Simulation summary

compound & symmetry & method & energy of formation [eV/atom] & observed \\
\hline
Heusler MnCo$_{2}$Si & - & RPBE & -0.43 & formation enthalpy = -169.6 kJ/mol, or -0.4394 eV/atom (powder, 298 K, high-temperature direct synthesis calorimetry) \\
CdSmCsSe$_{3}$ & Cmcm, no. 63 & r2SCANh & -1.67 & - \\
claudetite (As2O3) & P21/c & optB88-vdW & -1.32 & formation enthalpy = -654.8 kJ/mol (claudetite (monoclinic)) \\
YVO4 & I41/amd & RPBE & -2.91 & - \\
PbFeO(BO3) & Pnma & r2SCAN+U & -1.99 & - \\
KH & Fm-3m, no. 225 & revTPSS & -0.26 & formation enthalpy = -57.9 kJ/mol, or -0.3 eV/atom (NaCl type, 298 K) \\
Sn$_{3}$NaK$_{3}$Se$_{8}$ & P4/nbm, no. 125 & DFT (PBEsol) & -0.75 & - \\
trigonal ZrLi$_{2}$F$_{6}$ & - & DFT (PBE) & -3.42 & - \\